At the HSE03 level, a sheet of HfS2 shows a calculated band gap of 1.92 eV. At the HSE06 level, SnGeSe2S2 in C2 shows a calculated band gap of 2.59 eV. In experiments on bulk CuGaO2 (delafossite), the optical gap is 3.6 eV (direct absorption edge). According to B3LYP+D4, a 2H-copper gallium oxide(10-10) slab (slab thickness = 10.2 Å) has a calculated band gap of 2.58 eV. At the HSE06 level, an ordered SnSe0.5Te0.5(100) slab in C2/m (slab thickness = 7.1 Å) (remark: doubtful: the step to a band edge, which was taken from another method's bands, may not hold here) shows a calculated band gap of 0.00 eV. In experiments on bulk AlN (wurtzite, P63mc), the band gap is 6.2 eV (300 K, direct). According to PBEsol, a B1 aluminum nitride(001) slab (slab thickness = 14.2 Å) has a calculated band gap of 3.43 eV. At the PBE+D3(BJ) level, a sheet of NbLuSe6 in Pm (thickness of 2 layers) shows a calculated band gap of 0.00 eV. At the r2SCAN+rVV10 level, a (100) film of germanium telluride (around 12 Å in thickness) shows a calculated band gap of 0.38 eV. Experiment gives bulk ZrO2 (phase not stated) a band gap of 5.7 eV (approximate). According to HSE06@PBE, a ferroelectric orthorhombic zirconia(100) slab (slab thickness = 8.0 Å) has a calculated band gap of 5.62 eV. Experimentally, bulk In2S3 (I41/amd) has a band gap of 1.96 eV. According to PBEsol, a corundum-type indium sulfide(0001) slab (slab thickness = 8.8 Å) has a calculated band gap of 1.76 eV. At the LDA level, GaCrS2Br2 in Pmm2 shows a calculated band gap of 0.25 eV. At the PBE level, a (100) film of titanium monoselenide (~10 Å thick, outermost Se replaced by S) shows a calculated band gap of 0.00 eV. According to LDA, YScSi2O7 in C2 has a calculated band gap of 4.76 eV. According to PBE+D3(BJ), Al2CuAg2 in C2/m has a calculated band gap of 0.00 eV. At the HSE03 level, ordered Ge0.75Si0.25 in P-4m2 shows a calculated band gap of 0.84 eV. At the PBE level, an ordered Si0.5Sn0.5(010) slab in Amm2 (6.4 Å film with H-terminated surfaces) shows a calculated band gap of 0.38 eV. At the PBE0@PBE level, an ordered Cd0.5Zn0.5Te(100) slab in Pmn2_1 (slab thickness = 9.0 Å) shows a calculated band gap of 3.23 eV. At the r2SCAN level, GeSi2N4 in P2_1/m shows a calculated band gap of 4.29 eV. At the PBEsol level, sinoite (disilicon dinitride oxide) shows a calculated band gap of 4.94 eV. When bulk BN (hexagonal, P63/mmc) is measured, the band gap is 5.96 eV (indirect). At the HSE06@PBE level, a w-boron nitride(11-20) slab (slab thickness = 7.6 Å) shows a calculated band gap of 5.46 eV. According to LDA, the (100) surface of orthorhombic ZnSiN2 in Pna21 (5.2 Å film) has a calculated band gap of 2.42 eV. In experiments on BiSbSe2Te (tetradymite solid solution, R-3m), the band gap is 0.3 eV (77 K, scanning tunneling spectroscopy). According to HSE06@PBE, BiSbSe2Te in R3m has a calculated band gap of 0.70 eV. In experiments on bulk PbTe (rock salt, Fm-3m), the band gap is 0.19 eV (4 K, earlier experiment). According to WC, the (001) surface of rock-salt PbTe in Fm-3m (12.9 Å film) has a calculated band gap of 0.91 eV. In the lab, SnSSe (alloy, P-3m1) shows a band gap of 1.59 eV (nanostructure, diffuse reflectance). At the LAK level, a SnSSe(110) slab in Imma (slab thickness = 8.0 Å) shows a calculated band gap of 1.20 eV. According to PBE, an AlMn2Nb(110) slab in Fm-3m (slab thickness = 6.4 Å) has a calculated band gap of 0.00 eV. According to PBE, ordered In0.25Al0.75As in Cc has a calculated band gap of 1.30 eV. At the revPBE+D3(BJ) level, a Sb2STe2(010) slab in C2/m (slab thickness = 8.3 Å) shows a calculated band gap of 1.03 eV. According to HSE06@PBE, ordered HfSn0.25Ge0.25Si0.5O4 in P-4m2 has a calculated band gap of 5.58 eV. Experiment gives bulk Mn2BaSb2 (tetragonal ThCr2Si2-type, I4/mmm) a band gap of 0.41 eV (four-probe electrical resistivity). At the PBEsol level, a Mn2BaSb2(101) slab in I4/mmm (slab thickness = 8.4 Å) (remark: not the ground state) shows a calculated band gap of 0.00 eV. According to PBEsol, a sheet of 6R-tantalum disulfide (thickness of 4 layers) has a calculated band gap of 0.00 eV. According to PBE0, K9Te3HF2 in P-3m1 has a calculated band gap of 4.41 eV. As measured, Pb0.5Sr0.5TiO3 (alloy) has an optical gap of 3.55 eV (film). At the PBEsol level, Ti2PbSrO6 in Fm-3m shows a calculated band gap of 1.91 eV. At the r2SCAN level, a sheet of MgSbS3 shows a calculated band gap of 1.78 eV.